Na2PtO2 (space group Immm) (uniaxially strained by +1.5% along [001], zero transverse strain) was studied in rev-vdW-DF2, where its theoretical smallest valence-to-conduction band gap at the same k-point equals 1.957 eV.

MgZnO2 (space group P4/mmm) (-3% biaxial strain in the (001) plane) was studied in PBE0@PBE, where its theoretical smallest valence-to-conduction band gap at the same k-point equals 5.466 eV. Measurements on MgZnO2 (alloy, P63mc) find a band gap of 4.5 eV (film).